Q: What does rVV10 give for C2H5Cl [P21/c] (at 2 GPa) (remark: without LO-TO splitting)?
A: The highest Γ-point phonon frequency is 3106 cm-1.

Task: estimate the PET-OMAD-S (machine-learned potential) result for BiScTe3 [R3m] (remark: without LO-TO splitting).
Answer: highest Γ-point phonon frequency 215 cm-1

Q: What does DFT-PBEsol give for ReCo3 [P63/mmc] (remark: without LO-TO splitting)?
A: The highest Γ-point phonon frequency is 285 cm-1.

Task: estimate the PET-OMat-S (machine-learned potential) result for Mo5Ir [Amm2] (remark: without LO-TO splitting).
Answer: highest Γ-point phonon frequency 227 cm-1

Q: What does DFT-PBEsol give for Ge5C3 [P-4m2] (remark: without LO-TO splitting)?
A: The highest Γ-point phonon frequency is 740 cm-1.

Task: estimate the DFT-PBEsol result for SrGaSiH [P3m1] (+2.4% biaxial strain in the (10-10) plane) (remark: without LO-TO splitting).
Answer: highest Γ-point phonon frequency 1094 cm-1

When unstrained Zn2GeO4 (R-3) is measured, the highest zone-centre phonon is 802 cm⁻¹ (micro-Raman).
Q: What does PET-OMAD-S+D3(BJ) (machine-learned potential) give for phenacite-type zinc orthogermanate (-3% uniaxial strain along [0001], other dimensions held) (remark: without LO-TO splitting)?
A: The highest Γ-point phonon frequency is 802 cm-1.

Task: estimate the PET-MAD-S 1.6 (machine-learned potential) result for BaSrSeTe [R3m] (remark: without LO-TO splitting).
Answer: highest Γ-point phonon frequency 142 cm-1